First-principles data

Crystal, Symmetry, System, experiment, Functional, Remark, Result
CSi5, P3m1, -, -, DFT (LDA), -, formation energy 0.28 eV/atom
GaZnAuTi, Pmmm, -, -, DFT (LDA), doubtful: it includes the strain energy of another functional's geometry, formation energy -0.40 eV/atom
GaIn3Se4, R3m, -0.8% strain applied along the [11-20] axis, -, DFT (LDA), -, computed band gap 0.27 eV
BiTaNa2O6, R3, -0.8% (10-10) biaxial strain, -, DD-r2SCANH, -, computed band gap 3.37 eV
V2Ag2C, R-3m, -, -, rMS-RPBEl, -, computed band gap 0.00 eV
NiCs2F5, P4/mmm, "under uniaxial strain of -3.6% in the [001] direction, other dimensions fixed", -, DFT-HSE06, -, magnetic moment 0.00 μB/atom
LiO2Cl, C2/c, -, -, DFT-PBEsol, -, lowest optical phonon at the zone centre (negative if imaginary) 98.11 cm⁻¹; mean electronic relative permittivity 3.285; long-wavelength refractive index (mean over directions) 1.812
BaSiF6, R-3m, -, volume 13.08 Å³/atom (diffraction), HISS, -, volume 13.1 Å³/atom
ZnCd3Te3S, Pmm2, -2% strain applied along the [001] axis, -, DD-RSH-CAM+SOC, -, computed smallest direct gap 1.443 eV
Ag2GaBS4, I-4, -, -, DFT-r2SCAN, -, lattice constant a 5.610 Å; lattice constant c 9.545 Å; density 4.693 g/cm³; mean distance to the nearest neighbour 2.139 Å
AsTeBr, P63mc, -, -, PBEsol+D3(BJ), -, formation energy -0.37 eV/atom
V4NbZr3Ge4, I4mm, -, -, r2SCAN+D3(BJ)-ATM, -, density of states within about 0.4 eV of the Fermi level 0.458 states/eV per atom
AgAlSn, F-43m, -, -, DFT (LDA), -, volume 21.0 Å³/atom
Mg2Ni, C2/m, -, -, DFT-PBEsol, -, density of states within about 0.4 eV of the Fermi level 0.495 states/eV per atom; highest zone-centre vibration of the computed cell 307.1 cm⁻¹
Ag3K3Sb2, R-3m, -, -, DD-RSH-CAM, -, computed band gap 1.95 eV
PbAg3Ba, Fmm2, -, -, optPBE-vdW, -, density of states within about 0.4 eV of the Fermi level 0.484 states/eV per atom
TaBiSnBaO6, Cm, -, -, DFT-PBEsol, doubtful, hole mass (harmonic mean over directions) 1.466 m_e
Fe9Ge, C2/m, -, -, DFT-HSE06, -, formation energy -0.07 eV/atom
Sn2TiVC4, P3m1, lattice fixed to that of HfTiSn2C4, -, DFT-r2SCAN, -, lowest optical phonon at the zone centre (negative if imaginary) 64.83 cm⁻¹
NiAs-type ScTe, P63/mmc, -, "a = 4.12, c = 6.748 Å (NiAs type), density 5.65 g/cm³ (hexagonal, 298 K)", DFT-PBEsol, -, lattice constant a 4.047 Å; lattice constant c 6.942 Å; density 5.821 g/cm³; mean distance to the nearest neighbour 2.910 Å
FeY3Sb, Pm-3m, -, -, DFT-PBEsol, -, bulk modulus 57 GPa
spinel V2MgO4, Fd-3m, +1% (001) biaxial strain, "V2MgO4 (Fd-3m): ordered moment 0.47 μB (for V, the component along c, at a low temperature, by neutron diffraction, on a single crystal)", optB88-vdW, not the ground state, density of states within about 0.4 eV of the Fermi level 0.622 states/eV per atom; spin polarisation near the Fermi level 78.88 %; largest spin moment on one atom 1.758 μB
L12 ZrRh3, Pm-3m, +1.2% biaxial strain in the (111) plane, -, r2SCAN-L, -, "density of states within about 0.2 eV of the Fermi level 0.917 states/eV per atom; mean Fermi velocity 4.229 10⁵ m/s; energy relative to the unstrained cell 5.712 meV/atom; mean in-plane stress, positive in tension 5.053 GPa"
AuSiAs, R3m, +3% strain applied along the [11-20] axis, -, DFT-r2SCAN, -, lowest optical phonon at the zone centre (negative if imaginary) 84.82 cm⁻¹; mean electronic relative permittivity 10.98; long-wavelength refractive index (mean over directions) 3.314